Calculated properties

formula; symmetry; case; experimental value; method; remark; result
hexagonal Th₂PtAu₃; P-6m2, #187; -; -; MACE-MPA-0 (machine-learned potential); without LO-TO splitting; ω_max(Γ) 139 1/cm
BiSbTe₃; -; 2D form; -; WC; doubtful; EA 3.87 eV
trigonal CaSnPbCl₆; P312, #149; -; -; GGA-PBE; -; me* 0.63 m₀
PaN; Fm-3m; -; -; r²SCAN; -; mean atomic volume 15.1 Å³ per atom
monoclinic AlB₃N₂P₂; Cm, #8; -; -; GFN1-xTB (tight binding); -; lowest zone-center optical phonon frequency (negative if imaginary) 193.3 1/cm
orthorhombic W₃MoSe₈; Pmm2, #25; (010) biaxial strain, ε = +4.5%; -; PBE+D3(BJ); -; mean atomic volume 21.3 Å³ per atom
VSnSe4; P-3m1; -1.5% uniaxial strain along [11-20]; -; PBE+D3(BJ); -; mean atomic volume 22.3 Å³ per atom
trigonal K₂As₂SnS₆; P-3, #147; -; optical gap = 1.89 eV (at an unstated temperature, by diffuse reflectance, on a powder); HSE06; -; calculated Eg 1.76 eV
cubic Laves phase LaIr₂; -; +2.4% [110] uniaxial strain; unstrained LaIr2 (Fd-3m): volume = 18.92 Å³/atom (diffraction); GGA-PBEsol; -; mean atomic volume 18.7 Å³ per atom
InGaO2; R3m; -; -; GGA-PBEsol; -; calculated Eg 0.00 eV
NbWV2O8; Pmmm; -; -; GGA-PBEsol; doubtful: it includes the strain energy of another functional's geometry; formation energy per atom -2.30 eV atom⁻¹
monoclinic PbSi₃C₂Ge₂; Cm, #8; -; -; LDA; -; formation energy per atom 0.34 eV atom⁻¹
LiAgF4; P21/c; +3% uniaxial strain along [100]; -; r²SCAN; doubtful; me* 3.56 m₀
TaW; Cmmm; +2.4% biaxial strain in the (001) plane, other dimensions held; -; EAM (force field); -; "E_strained − E_unstrained 31.79 meV/atom; average in-plane normal stress (+ tensile, − compressive) 11.89 GPa"
SnReS4; P-6m2; -; -; r²SCAN+D3(BJ); -; formation energy per atom -0.30 eV atom⁻¹
tetragonal BiMnO₃ (bismuth manganese trioxide); P4mm, #99; under 6 GPa; BiMnO3 (monoclinic distorted perovskite, C2/c) at ambient pressure: saturation moment per atom = 0.72 μB (ceramic, 5 K, magnetometry); GGA-PBEsol; -; magnetic moment 0.72 Bohr magnetons per atom